Calculated properties

CuAu2Ta in P4mm was studied in EAM (force field), where its volume per atom equals 15.8 A^3/atom.

Within PBEsol, W2AgScO8 in I-4m2 is found to have a volume per atom of 13.6 A^3/atom.

Within r2SCAN, neutral antisite zinc on the magnesium sublattice (site 1 of 2) in Zn4Mg2SeTe5 in P3m1 (36-atom host supercell, chemical potentials taken from the elemental phases) is found to have a ΔE_f of 0.93 eV.

Within r²SCAN+SOC, Ag2Zn2AlGaSe6 in P1 is found to have an electron band mass of 0.12 m_0.

Within PBEsol+SOC, substitutional nitrogen on the sulfur site (site 2 of 3) in CeKSiS4 in P21/m (dopant: N, 12.5%) (remark: doubtful: the moment doesn't fit the electron count, so bands are partly filled on this k-mesh) is found to have a calculated largest spacing between adjacent energy levels near the Fermi level of 1.124 eV and a calculated gap between the highest occupied and lowest unoccupied levels of 0.000 eV. Measurements on undoped CeKSiS4 (P21/m) find an optical gap of 2.68 eV (powder, diffuse reflectance).

A neutral Zr vacancy (next to 2 C and 1 O) in Zr4CO in Pnc2 (24-atom cell) was studied in optPBE-vdW, where its density of electronic states g(E) within roughly 0.4 eV on either side of the Fermi level equals 0.750 states/eV per atom.

Within rev-vdW-DF2, a (100)-oriented surface of ordered TiTa0.5Nb0.5N2 in I4/mmm (10.8 Å thick film) (remark: doubtful: it includes the strain energy of another functional's geometry) is found to have a surface energy per unit area of 1.63 J/m².

A (001)-oriented surface of PoSe3 in Im-3m (11.7 Å thick film) was studied in HSE06 (remark: doubtful), where its density of electronic states g(E) within roughly 0.2 eV on either side of the Fermi level equals 0.411 states/eV per atom.

Within HSE12, a neutral Mg vacancy (next to 4 Mg and 12 Zn) in Mg3Zn8Ga in Cm (36-atom cell) is found to have a density of electronic states g(E) within roughly 0.4 eV on either side of the Fermi level of 0.237 states/eV per atom.

ordered Zn0.1Cd0.1Hg0.8S0.4Se0.6 in C222 was studied in PBEsol (remark: doubtful: it relaxed to a cell whose proportions differ from the given one's by over 8%), where its formation enthalpy equals -0.28 eV atom⁻¹.

Neutral antisite aluminum on the copper sublattice (site 2 of 3) in ordered Ta0.5Nb0.5CuAl in Amm2 (cell size N_atoms = 36) was studied in rev-vdW-DF2, where its density of electronic states g(E) within roughly 0.4 eV on either side of the Fermi level equals 0.590 states/eV per atom.

Within BEEF-vdW, Hf substituting for Al in B2 NiAl in Pm-3m (12.5% Hf) is found to have a density of electronic states g(E) within roughly 0.4 eV on either side of the Fermi level of 0.499 states/eV per atom.

Substitutional cadmium on the niobium site in cubic perovskite NbBaO3 in Pm-3m (1 of 8 replaced) was studied in WC (remark: doubtful: it includes the strain energy of another functional's geometry), where its substitution energy equals 3.65 eV.

Substitutional cobalt on the copper site in Ga2ZnCuLa in I-4m2 (1 of 5 replaced) was studied in HSE06, where its density of electronic states g(E) within roughly 0.4 eV on either side of the Fermi level equals 0.339 states/eV per atom, its degree of spin polarisation around E_F equals -0.91 %, its net spin magnetization integrated over the cell equals 1.827 μB and its max. atomic spin moment m_s equals 2.006 μB.

Within revTPSS, a (110)-oriented surface of pyrite-type MgTe2 (5.0 Å thick film) (remark: doubtful: it includes the strain energy of another functional's geometry) is found to have a surface energy per unit area of 0.41 J/m².

Neutral antisite germanium on the palladium sublattice (site 2 of 3) in ordered SrPd2Ge1.5Si0.5 in P-4m2 (30-atom host supercell, chemical potentials taken from the elemental phases) was studied in optB88-vdW (remark: doubtful: it includes the strain energy of another functional's geometry), where its ΔE_f equals 0.80 eV.

Within r2SCAN, substitutional nickel on the ruthenium site in Al3CoRu2 in P-3m1 (1 of 12 replaced) is found to have a substitution energy of -0.29 eV.

The (100) surface of MgCdZn3Te5 in Imm2 (4.4 Å film) was studied in HSE06, where its calculated E_g equals 2.98 eV.

Within PBEsol, Ga2Cs2As2O in C2/m is found to have a formation enthalpy of -0.87 eV atom⁻¹.

ZnBe3Te2S2 in Cmm2 was studied in r2SCAN, where its directionally averaged hole effective mass (harmonic mean) equals 0.339 m_0, its arithmetic mean of the Voigt and Reuss shear moduli equals 44.73 GPa, its Young's modulus E in the Hill approximation equals 111.0 GPa, its Γ-point frequency of the computational cell's topmost phonon branch equals 570.2 1/cm, its enthalpy of mixing ΔH_mix from the P-43m end members Be3ZnTe4 and Be3ZnS4 equals 94.78 meV per atom and its VRH Poisson's ratio equals 0.240.

Within SCAN+rVV10, a neutral missing boron atom in Fe2Y3B2N3 in I4/mmm (50-atom host supercell, chemical potentials taken from the elemental phases) (remark: doubtful: it includes the strain energy of another functional's geometry) is found to have a ΔE_f of 2.69 eV.

Within rVV10, a 2D sheet of MoTaS2Se2 in Pmc21 (1-layer-thick film) (remark: doubtful) is found to have a work function Φ of 5.80 eV.

Within PBEsol, a (010)-oriented surface of VSrO3 in P21/m (5.9 Å thick film) is found to have a net magnetic moment μ of 0.20 Bohr magnetons per atom.

Pt2RhCo5V4 in Cm was studied in r2SCAN, where its density of electronic states g(E) within roughly 0.4 eV on either side of the Fermi level equals 0.992 states/eV per atom and its enthalpy of mixing ΔH_mix from the Cmmm end members V2Rh3Pt and V2Co3Pt equals 7.722 meV per atom.